Simulation summary

DFT-PBEsol predicts that Cu$_{7}$Si [Fm$\bar{3}$m] (remark: without LO-TO splitting) has a highest zone-center phonon frequency of 288 cm-1.

DFT-HSE06 predicts that AuNiO$_{2}$ [P6$_{3}$/mmc] (remark: without LO-TO splitting) has a highest zone-center phonon frequency of 609 cm-1.

DFT-PBEsol gives Sr$_{3}$VPO$_{8}$ [R3m] (under 2.5 GPa) (remark: without LO-TO splitting) a highest zone-center phonon frequency of 1019 cm-1.

DFT-PBEsol gives HfTa3C4 [Cmmm] (remark: without LO-TO splitting) a highest zone-center phonon frequency of 710 cm-1.

DFT-r2SCAN predicts that Ag2CuSbS4 [I-42m] (remark: without LO-TO splitting) has a highest zone-center phonon frequency of 327 cm-1.

PET-MAD-S 1.6 (machine-learned potential) gives PdAs$_{2}$ [C2/c] (remark: without LO-TO splitting) a highest zone-center phonon frequency of 254 cm-1.

DFT-r2SCAN predicts that La2O2Se [I4/mmm] (+1% biaxial strain in the (001) plane) (remark: without LO-TO splitting) has a highest zone-center phonon frequency of 435 cm-1.

PET-MAD-S 1.6+D3(BJ) (machine-learned potential) predicts that Cu$_{2}$SnBr$_{6}$ [R$\bar{3}$] (remark: without LO-TO splitting) has a highest zone-center phonon frequency of 207 cm-1.

DFT-PBEsol gives ordered Na$_{1.5}$Li$_{0.5}$O [P$\bar{4}$m2] (remark: without LO-TO splitting) a highest zone-center phonon frequency of 410 cm-1.

SevenNet-l3i5 (machine-learned potential) gives CaLaPt [Cmcm] (remark: without LO-TO splitting) a highest zone-center phonon frequency of 160 cm-1.

DFT-HSE06 gives PdNiAuIn [Pmmm] (biaxially strained by -2% in the (001) plane) (remark: without LO-TO splitting) a highest zone-center phonon frequency of 208 cm-1.

DFT (LDA) predicts that hexagonal-diamond Ge [P6$_{3}$/mmc] (under +3% shear between [0001] and [11$\bar{2}$0]) (remark: without LO-TO splitting) has a highest zone-center phonon frequency of 291 cm-1. As measured, unstrained Ge (4-layer polytype, P63/mmc) has a highest zone-centre phonon of 299 cm⁻¹ (powder, Raman).

DFT-PBEsol gives CrSnO2 [P63/mmc] (-0.75% biaxial strain in the (11-20) plane) (remark: without LO-TO splitting) a highest zone-center phonon frequency of 563 cm-1.

DFT-PBEsol predicts that LaSF [R$\bar{3}$m] (remark: without LO-TO splitting) has a highest zone-center phonon frequency of 373 cm-1.

DFT-PBEsol gives hexagonal CrSi$_{2}$ (remark: without LO-TO splitting) a highest zone-center phonon frequency of 483 cm-1. As measured, it has a highest zone-centre phonon of 456 cm⁻¹ (the highest Raman-active mode, at 295 K, by Raman spectroscopy, on a single crystal).

DFT-PBEsol gives Be4Si3CN8 [C2] (-3.6% uniaxial strain along [001]) (remark: without LO-TO splitting) a highest zone-center phonon frequency of 1058 cm-1.

MACE-MPA-0 (machine-learned potential) predicts that Al$_{3}$BAs$_{3}$Sb [P3m1] (fixed Al$_{3}$BP$_{3}$Sb cell) (remark: without LO-TO splitting) has a highest zone-center phonon frequency of 468 cm-1.

PET-OMat-S (machine-learned potential) predicts that Ca$_{4}$Ru [Pm$\bar{3}$m] (remark: without LO-TO splitting) has a highest zone-center phonon frequency of 200 cm-1.

DFT-PBEsol predicts that Cu$_{2}$AsTe [P$\bar{6}$m2] (remark: without LO-TO splitting) has a highest zone-center phonon frequency of 223 cm-1.

HISS predicts that CaMgAu$_{2}$Sn [I$\bar{4}$m2] (remark: without LO-TO splitting) has a highest zone-center phonon frequency of 237 cm-1.

DFT-PBEsol gives L12 Fe$_{3}$Ga (biaxially strained by +1% in the (001) plane) (remark: without LO-TO splitting) a highest zone-center phonon frequency of 303 cm-1.

PET-MAD-S 1.6 (machine-learned potential) predicts that Ga$_{5}$N$_{4}$Sb [Imm2] (remark: without LO-TO splitting) has a highest zone-center phonon frequency of 657 cm-1.

DFT-r2SCAN gives Ba2HfS2Te2 [I4/mmm] (remark: without LO-TO splitting) a highest zone-center phonon frequency of 307 cm-1.

DFT (LDA) gives As2Te2Se [Immm] (remark: without LO-TO splitting) a highest zone-center phonon frequency of 186 cm-1.